{"compound": "Ho₆Pd₂In", "space_group": "Immm, No. 71", "method": "r²SCAN", "E_form [eV per atom]": -0.62}
{"compound": "Eu₅Rh₂", "space_group": "C2/c, No. 15", "method": "r2SCAN+rVV10", "E_form [eV per atom]": -0.37}
{"compound": "ZnScAlO₄", "space_group": "Cmcm, No. 63", "method": "r²SCAN", "E_form [eV per atom]": -2.96}
{"compound": "La2Zn6Ge3", "space_group": "P-62m", "method": "r²SCAN", "E_form [eV per atom]": -0.51}
{"compound": "Zn₂TiO₄", "space_group": "Imma, No. 74", "method": "r²SCAN", "E_form [eV per atom]": -2.34, "experiment": "Zn2TiO4 (Fd-3m): formation enthalpy -2.443 eV/atom (298 K, experimental value quoted from Kubaschewski's tables)"}
{"compound": "Rb₂ZnSnTe₄", "space_group": "I4̄, No. 82", "method": "HSE06", "E_form [eV per atom]": -0.74}
{"compound": "defect chalcopyrite HgGa₂Se₄", "space_group": "I4̄, No. 82", "method": "r²SCAN", "E_form [eV per atom]": -0.60}
{"compound": "HoIrSn", "space_group": "P6̄2m, No. 189", "method": "r²SCAN", "E_form [eV per atom]": -0.94}